Simulation summary

MACE-MPA-0 (machine-learned potential) gives lanthanum aluminum oxide (La3AlO6) (space group P3m1, no. 156) (remark: without LO-TO splitting) a top optical phonon of 675 cm⁻¹. DFT-LDA predicts that SnBiSbSe4 (space group I-4m2) (remark: without LO-TO splitting) has a top optical phonon of 138 cm⁻¹. When KBr (Fm-3m) is measured, the highest zone-centre phonon is 115 cm⁻¹ (film, far-infrared transmission). DFT-LDA gives B2 potassium bromide (remark: without LO-TO splitting) a top optical phonon of 107 cm⁻¹. PET-MAD-S 1.6 (machine-learned potential) gives the Ag-Cu-Al compound AgCu2Al (space group F-43m, no. 216) (remark: without LO-TO splitting) a top optical phonon of 264 cm⁻¹. MACE-MPA-0 (machine-learned potential) predicts that ordered SrZr0.5Ti0.5O3 (space group Fm-3m, no. 225) (remark: without LO-TO splitting) has a top optical phonon of 814 cm⁻¹. PET-OMat-S (machine-learned potential) gives Y3Sc2Al2N7 (space group R3m) (remark: without LO-TO splitting) a top optical phonon of 635 cm⁻¹. In experiments on Mg (hcp, P63/mmc) at ambient pressure, the highest zone-centre phonon is 7.23 THz (290 K, Γ3+ mode, from force-constant fit to measured phonon data). MEAM (force field) predicts that hcp magnesium (at p = 8 GPa) (remark: without LO-TO splitting) has a top optical phonon of 324 cm⁻¹. MACE-MPA-0+D3(BJ) (machine-learned potential) predicts that indium gallium arsenide (InGa5As6) (space group P3m1, no. 156) (-3% [0001] uniaxial strain, lateral dimensions fixed) (remark: without LO-TO splitting) has a top optical phonon of 272 cm⁻¹. PET-OMat-S (machine-learned potential) predicts that InAl2BAs4 (space group P3m1, no. 156) (remark: without LO-TO splitting) has a top optical phonon of 578 cm⁻¹. DFT (PBE) gives fluorite-type nickel disilicide (remark: without LO-TO splitting) a top optical phonon of 317 cm⁻¹. MACE-MPA-0 (machine-learned potential) predicts that PbHgSSe (space group P3m1) (remark: without LO-TO splitting) has a top optical phonon of 166 cm⁻¹. When unstrained BN (hexagonal, AA' stacking, P63/mmc) is measured, the highest zone-centre phonon is 1366 cm⁻¹ (Raman spectroscopy). DFT (PBE) gives w-boron nitride (+0.75% equibiaxial strain in (0001)) (remark: without LO-TO splitting) a top optical phonon of 1106 cm⁻¹. DFT (PBEsol) gives the Ti-Au compound TiAu2 (space group I4/mmm, no. 139) (+1.6% equibiaxial strain in (001)) (remark: without LO-TO splitting) a top optical phonon of 229 cm⁻¹. As measured, unstrained SiO2 (P3221) has a highest zone-centre phonon of 1157 cm⁻¹ (1.5 K, infrared reflectivity fit). DFT (PBEsol) predicts that α-quartz silica (+1.2% equibiaxial strain in (0001)) (remark: without LO-TO splitting) has a top optical phonon of 1144 cm⁻¹. MACE-MPA-0 (machine-learned potential) predicts that yttrium scandium indium nitride (YSc2In2N5) (space group R-3m, no. 166) (remark: without LO-TO splitting) has a top optical phonon of 530 cm⁻¹. SevenNet-l3i5 (machine-learned potential) predicts that Na4BaCS (space group P-6m2, no. 187) (remark: without LO-TO splitting) has a top optical phonon of 271 cm⁻¹. PET-MAD-S 1.6 (machine-learned potential) predicts that B3Al3PSb5 (space group P3m1) (remark: without LO-TO splitting) has a top optical phonon of 635 cm⁻¹. DFT (PBEsol) predicts that ScInN2 (space group R-3m) (-4.5% uniaxial strain along [0001]) (remark: without LO-TO splitting) has a top optical phonon of 595 cm⁻¹. PET-OMat-S (machine-learned potential) gives ordered Cs0.5Rb0.5SnCl3 (space group P4/mmm, no. 123) (remark: without LO-TO splitting) a top optical phonon of 224 cm⁻¹. MACE-MPA-0 (machine-learned potential) predicts that ordered Na0.5Li0.5LaSn2O6 (space group Pm, no. 6) (remark: without LO-TO splitting) has a top optical phonon of 676 cm⁻¹. When unstrained GaS (β, P63/mmc) is measured, the highest zone-centre phonon is 360.7 cm⁻¹ (298 K, A1g mode, Raman). r2SCAN+D3(BJ) gives beta-gallium(II) sulfide (space group P63/mmc, no. 194) (under biaxial strain of +3% in the (0001) plane, other dimensions fixed) (remark: without LO-TO splitting) a top optical phonon of 346 cm⁻¹. Experiment gives CrSi2 (P6422) a highest zone-centre phonon of 456 cm⁻¹ (single crystal, 295 K, circularly polarised Raman). r2SCAN meta-GGA predicts that CrSi2 (space group P6422) (remark: without LO-TO splitting) has a top optical phonon of 491 cm⁻¹. DFT (PBEsol) gives LiCaZn2 (space group F-43m) (remark: without LO-TO splitting) a top optical phonon of 312 cm⁻¹. PET-MAD-S 1.6 (machine-learned potential) predicts that the La-Cu-Al compound LaCu4Al8 (space group I4/mmm, no. 139) (remark: without LO-TO splitting) has a top optical phonon of 332 cm⁻¹.